Computed values

[r²SCAN] ZnThB₂O₆ (I4̄2d): theoretical band gap = 4.50 eV
[r²SCAN] FeCo₂Si (Fm3̄m): theoretical band gap = 0.00 eV
[HSE] Li₂KF₃ (Immm): theoretical band gap = 9.53 eV
[HSE] Mo₂Ag₆O₇IF₃ (P3m1): theoretical band gap = 3.01 eV
[r²SCAN] ZnNiMn (P4/mmm): theoretical band gap = 0.00 eV
[r²SCAN] diaspore (AlO(OH)) (Pnma): theoretical band gap = 6.58 eV
[r²SCAN] CoRbO₂ (I4̄2d): theoretical band gap = 0.25 eV
[HSE] Al₂BaO₄ (I4̄): theoretical band gap = 5.86 eV [observed: Al2BaO4 (P63): optical gap = 6.5 eV (roughly, at 10 K, by ultraviolet excitation spectroscopy, on a powder)]
[r2SCAN+U] O3-CrLiO₂: theoretical band gap = 3.47 eV
[HSE] AlSrBa₂O₄F (P4/nmm): theoretical band gap = 4.10 eV